Computed values

We ran DFT-PBE on Ta3VO10 (space group Amm2) (+1.5% shear strain between [001] and [100]) and found that its computed min. direct gap is 2.003 eV. When enargite-type Cu3PS4 is calculated with PBE0, the computed min. direct gap is 3.060 eV. We ran PBE+D3(BJ) on W3MoS2Se6 (space group No. 156) (uniaxial strain ∥ [11-20]: +2.4%, transverse dimensions constant) and found that its computed min. direct gap is 1.054 eV. We ran PBE0 on LaScAl2O6 (space group No. 44) (at 3 gigapascals) and found that its computed min. direct gap is 6.253 eV. In experiments on La2ZnTiO6 (P21/c), the band gap is 3.9 eV (powder, diffuse reflectance). When La2ZnTiO6 (space group No. 148) is calculated with DFT (LDA), the computed min. direct gap is 3.023 eV. We ran DFT (LDA) on Ba3Y2O5F2 (space group No. 139) and found that its computed min. direct gap is 3.553 eV. When MgCdZn2Te4 (space group No. 6) is calculated with PBE+D3, the computed min. direct gap is 1.278 eV. Experimentally, Al2SiO5 (Pnma) has a band gap of 9.1 eV (single crystal, XPS valence edge plus core-level electron energy loss onset). We ran DFT-PBEsol on Al2SiO5 (space group No. 15) and found that its computed min. direct gap is 5.350 eV. When HfZrO4 (space group No. 115) is calculated with GW (G₀W₀@PBE), the computed min. direct gap is 5.941 eV. When WMoO6 (space group No. 74) ((100) plane strained biaxially by +1%) is calculated with PBE0@PBE, the computed min. direct gap is 2.377 eV. We ran DFT-PBEsol on Ru4GeSi3 (space group No. 146) (lattice fixed to that of Co4GeSi3) (remark: doubtful: the gap is so narrow that the bands may be crossed or inverted) and found that its computed min. direct gap is 0.231 eV. When Al2AsP (space group No. 115) (ε_[001] = -3%, uniaxial) is calculated with GW (G₀W₀@PBEsol), the computed min. direct gap is 1.765 eV. When tetragonal PbTiO3 (space group P4mm) is calculated with MS2, the computed min. direct gap is 2.014 eV. When PbAl2HfO6 (space group No. 123) is calculated with HSE06@PBE, the computed min. direct gap is 4.119 eV. We ran HSE06@PBE on MgCd2ZnS4 (space group No. 156) (ε_[11-20] = +0.8%, uniaxial) and found that its computed min. direct gap is 2.399 eV. When cubic Rb2Te is calculated with GW (G₀W₀@PBE), the computed min. direct gap is 3.567 eV.